Computed values

YbAl2 (Fd-3m) / DFT (r2SCAN) / energy of formation: -0.49 eV/atom
Zn2In2S5 (R3m) / vdW-DF3-opt2 / volume: 22.1 Å³/atom; vs experiment: volume 22.00 Å³/atom (diffraction)
Th3P4-type La3Te4 / BEEF-vdW / calculated band gap: 0.00 eV
NdScO3 (Pnma) / RPBE / energy of formation: -3.27 eV/atom